Simulation summary

WC run on B2 RhGa (Pm-3m) finished: density of states within about 0.2 eV of the Fermi energy = 0.425 states/eV per atom, average vF = 4.673 10⁵ m/s
r²SCAN run on AsCu₃Se₄ (No. 215), -3% strain along the [001] axis, no transverse cell relaxation finished: mean nearest-neighbour distance = 2.370 angstrom, shortest As–neighbor distance in the first coordination shell = 2.459 angstrom, longest As–neighbour distance in the first coordination sphere = 2.459 angstrom
r²SCAN run on Fe₃Ir₃Pt (No. 63) finished: magnetic moment per atom = 0.00 μB/atom
rev-vdW-DF2 run on MgO₆Pb₅ (No. 99), under an applied pressure of 3 GPa finished: electron band mass = 0.31 m_0
GGA-PBEsol run on CoHfSi₂Zr (No. 119) finished: bulk modulus = 149 GPa
r2SCAN-L run on AlPd₃ (No. 139) finished: density of states within about 0.2 eV of the Fermi energy = 0.440 states/eV per atom, average vF = 5.692 10⁵ m/s
r²SCAN run on AlMg₂Pd (No. 123) finished: enthalpy of formation = -0.39 eV atom⁻¹
PET-MAD-S 1.6 (machine-learned potential) run on AuCuIn2Si4 (P3m1) finished: elastic modulus C11 = 101.7 GPa, elastic modulus C12 = 71.93 GPa, elastic modulus C13 = 65.46 GPa, elastic modulus C33 = 115.4 GPa, elastic modulus C44 = 0.60 GPa
r²SCAN run on CP₅Ta₆ (No. 38) finished: enthalpy of formation = -0.37 eV atom⁻¹
r²SCAN run on AlGa₂HfZn₃ (No. 12), C2/m ordering, 33% unlike pairs finished: atomic volume = 17.7 Å³ per atom
r²SCAN run on BaCa3O4 (Cmmm), at 1.5 GPa finished: atomic volume = 15.5 Å³ per atom
GGA-PBEsol run on ZnTa2O6 (C2), -1.2% biaxial strain in the (001) plane (remark: doubtful) finished: hole conductivity effective mass (directional harmonic mean) = 1.982 m_0
SCAN run on GeSi (No. 119) finished: computed energy band gap = 0.00 eV; vs expt.: Si0.5Ge0.5 (alloy, amorphous): optical gap 1.43 eV (film, hydrogenated a-Si,Ge:H, about 50 at.% Ge, magnetron sputtered, Tauc plot)
GGA-PBEsol run on Al₃As₂In₃P₄ (No. 156) finished: hole conductivity effective mass (directional harmonic mean) = 0.237 m_0
GGA-PBEsol run on MgMn₂PbTe₄ (No. 160) (remark: not the ground state) finished: computed energy band gap = 0.00 eV
HSE06+D3(BJ) run on AsCl₂SbTe₂ (No. 8), fixed Te₂BiAsCl₂ cell finished: computed energy band gap = 1.23 eV
HSEsol run on Au₃Pt₂Y₃ (No. 189) finished: density of states within about 0.2 eV of the Fermi energy = 0.500 states/eV per atom
HSE06+BSE run on zircon-type GdO₄V, under biaxial strain of +1.5% in the (100) plane (remark: doubtful) finished: ground-state direct-exciton binding energy = 1.397 eV, energy of the lowest optically active exciton = 3.804 eV, index of refraction n at a wavelength of 589 nm accounting for electron-hole attraction = 2.147
GFN1-xTB (tight binding) run on 2H-WSe2 (P63/mmc), +1.12% shear strain between [1-100] and [11-20] finished: hole conductivity effective mass (directional harmonic mean) = 0.770 m_0, elastic strain energy = 0.587 meV/atom, shear stress τ = 0.884 GPa; vs expt.: WSe2 (1H monolayer, P63/mmc): hole mass 0.4 m_e (monolayer, doped, scanning SET compressibility)
PET-OMat-S (machine-learned potential) run on BeCu₂Se₃SiTe (No. 6) finished: aggregate shear-wave velocity VS = 1.978 km/s, θD from elastic constants = 236.8 K
rVV10 run on SeSnTeZn (No. 38) finished: lowest zone-centre optic mode frequency (negative when imaginary) = -89.95 1/cm
HSE run on Co₂GeSiSr (No. 107) (remark: doubtful: a missing or small moment may come from starting with too little spin, or none) finished: atomic volume = 16.8 Å³ per atom
GGA-PBEsol run on Co3Cu7 (Cm) finished: atomic volume = 11.1 Å³ per atom
GGA-PBEsol run on Ag₂BiK₃NaSb (No. 44) finished: atomic volume = 32.1 Å³ per atom
GGA-PBEsol run on Fe₃GaTl₂ (No. 123) (remark: doubtful) finished: density of states within about 0.2 eV of the Fermi energy = 0.995 states/eV per atom, degree of spin polarisation around EF = -67.75 %, MCA energy (positive for easy-axis anisotropy) = -0.223 meV/atom, Ku = -2.318 MJ/m³
HSE run on AgIn₂P (No. 63), fixed Na₂AgP cell finished: computed energy band gap = 0.00 eV
HSE12s run on CaNiO₃ (No. 221) finished: atomic volume = 10.4 Å³ per atom
WC run on AgCuPbY (No. 216) finished: density of states within about 0.2 eV of the Fermi energy = 0.327 states/eV per atom, average vF = 8.614 10⁵ m/s, Hill-averaged shear modulus GH = 22.99 GPa, VRH-averaged elastic modulus E = 63.43 GPa, elastic modulus C11 = 99.32 GPa, elastic modulus C12 = 82.04 GPa
MACE-MPA-0 (machine-learned potential) run on Sc9Al3N2 (P-3m1), at 16 GPa finished: atomic volume = 16.3 Å³ per atom
HSE run on Au₃Ge (No. 221) (remark: doubtful: it includes the strain energy of another functional's geometry) finished: energy per atom referenced to the Pmmn structure = 48.89 meV/atom
BEEF-vdW run on C16H28N2S2Zn (C2) finished: hole conductivity effective mass (directional harmonic mean) = 3.370 m_0
HSE run on Al₂O₄Zn (No. 63) finished: strong optical absorption onset E_onset at 10 μm⁻¹ = 6.969 eV, reflectance at 589 nm = 7.936 %, refractive index n (λ = 589 nm) = 1.784, imaginary refractive index (589 nm) = 0.000, refractive index n (λ = 193 nm) = 2.045, imaginary refractive index (193 nm) = 0.076; vs expt.: Al2O4Zn (spinel, Fd-3m): refractive index 1.782 (at 589 nm)